First-principles data

At the GGA-PBEsol level, cubic Ba4GeBr4 (P-43m, No. 215) shows a lowest optical phonon at the zone centre (negative if imaginary) of 34.43 cm⁻¹. At the GGA-PBEsol level, orthorhombic HfSiO4 (hafnium silicate) (Cmmm, No. 65) shows a lowest optical phonon at the zone centre (negative if imaginary) of 141.8 cm⁻¹, a mean electronic relative permittivity of 4.320 and a long-wavelength refractive index (mean over directions) of 2.079. Measurements on HfSiO4 (phase not stated) find an electronic permittivity of 3.8. At the rVV10 level, NbW3Se8 (P-6m2) (+3% biaxial strain in the (0001) plane, other dimensions held) shows a lowest optical phonon at the zone centre (negative if imaginary) of 11.97 cm⁻¹. At the GFN1-xTB (tight binding) level, hexagonal ZrMoS4 (P-6m2, No. 187) (-0.8% biaxial strain parallel to (0001)) (remark: doubtful: it relaxed to a cell whose proportions differ from the given one's by over 8%) shows a lowest optical phonon at the zone centre (negative if imaginary) of 23.98 cm⁻¹. According to GGA-PBEsol, rutile (titanium dioxide) ([110], [001] shear strain component = +1.8%) (remark: doubtful) has a lowest optical phonon at the zone centre (negative if imaginary) of 79.77 cm⁻¹. According to GGA-PBE, cubic CsPbF3 (Pm-3m) (-2% biaxial strain in the (001) plane) (remark: doubtful) has a lowest optical phonon at the zone centre (negative if imaginary) of -87.32 cm⁻¹. At the r2SCAN meta-GGA level, FeB-type titanium monosilicide (Pnma, No. 62) (+2% [001] uniaxial strain) shows a lowest optical phonon at the zone centre (negative if imaginary) of 167.8 cm⁻¹. According to GGA-PBE, trigonal Sn3N4 (tin nitride) (P31c, No. 159) has a lowest optical phonon at the zone centre (negative if imaginary) of 65.27 cm⁻¹. At the DFT-LDA level, rhombohedral Sb2Te3 (antimony telluride) (R-3m, No. 166) (-4.5% biaxial strain parallel to (0001)) shows a lowest optical phonon at the zone centre (negative if imaginary) of 50.19 cm⁻¹. According to optB88-vdW, trigonal SnPtS4 (P-3m1, No. 164) has a lowest optical phonon at the zone centre (negative if imaginary) of 31.48 cm⁻¹. According to PET-MAD-S 1.6 (machine-learned potential), cubic In4PN3 (P-43m, No. 215) has a lowest optical phonon at the zone centre (negative if imaginary) of 98.26 cm⁻¹. According to revPBE, tetragonal ZrSiS (zirconium silicon sulfide) (P4/nmm, No. 129) has a lowest optical phonon at the zone centre (negative if imaginary) of 128.2 cm⁻¹. At the GGA-PBE level, cubic SrPbTi2O6 (Fm-3m, No. 225) shows a lowest optical phonon at the zone centre (negative if imaginary) of -153.4 cm⁻¹, a mean electronic relative permittivity of 7.445, a long-wavelength refractive index (mean over directions) of 2.729 and a birefringence (extraordinary less ordinary index) of 0.000. Experimentally, Pb0.5Sr0.5TiO3 (alloy) has a refractive index of 2.27 (film, at 532 nm). According to GGA-PBEsol, CdHgTe2 (P3m1) has a lowest optical phonon at the zone centre (negative if imaginary) of 22.24 cm⁻¹. According to PBE+D3(BJ), 1T-tantalum disulfide (P-3m1, No. 164) (-1% [1-100] uniaxial strain) has a lowest optical phonon at the zone centre (negative if imaginary) of 228.8 cm⁻¹. According to GGA-PBEsol, CsI (Fm-3m) (+3% biaxial strain in the (001) plane) has a lowest optical phonon at the zone centre (negative if imaginary) of 46.68 cm⁻¹. According to SevenNet-0 (machine-learned potential), hexagonal Ta2AsP (P-6m2, No. 187) (+2% [11-20] uniaxial strain) has a lowest optical phonon at the zone centre (negative if imaginary) of 106.2 cm⁻¹. According to DFT-LDA, hexagonal WS2 (tungsten disulfide) (P63/mmc, No. 194) (-1% biaxial strain parallel to (0001)) has a lowest optical phonon at the zone centre (negative if imaginary) of 32.82 cm⁻¹. At the SevenNet-l3i5 (machine-learned potential) level, tetragonal SbGaN2 (P-4m2, No. 115) shows a lowest optical phonon at the zone centre (negative if imaginary) of 125.3 cm⁻¹. According to DFT-LDA, trigonal VS2 (vanadium disulfide) (P-3m1, No. 164) (+1.2% biaxial strain parallel to (0001)) has a lowest optical phonon at the zone centre (negative if imaginary) of 264.7 cm⁻¹. At the GGA-PBE level, rock-salt lithium hydride ([110], [001] shear strain component = +5.4%) shows a lowest optical phonon at the zone centre (negative if imaginary) of 586.2 cm⁻¹, a mean electronic relative permittivity of 4.385 and a long-wavelength refractive index (mean over directions) of 2.094. In experiments on unstrained LiH (Fm-3m), the electronic permittivity is 3.61 and the refractive index is 1.9 (prism indices at 436-589 nm extrapolated to infinite wavelength). At the PET-MAD-S 1.6+D3(BJ) (machine-learned potential) level, BiSb3Se3Te3 (R3m) shows a lowest optical phonon at the zone centre (negative if imaginary) of 17.89 cm⁻¹. At the PET-OMat-S (machine-learned potential) level, hexagonal LaFe5 (P6/mmm, No. 191) shows a lowest optical phonon at the zone centre (negative if imaginary) of 87.52 cm⁻¹. At the PET-MAD-S 1.6+D3(BJ) (machine-learned potential) level, tetragonal Si2CGe (I-42d, No. 122) (+2% biaxial strain parallel to (001)) shows a lowest optical phonon at the zone centre (negative if imaginary) of 164.9 cm⁻¹.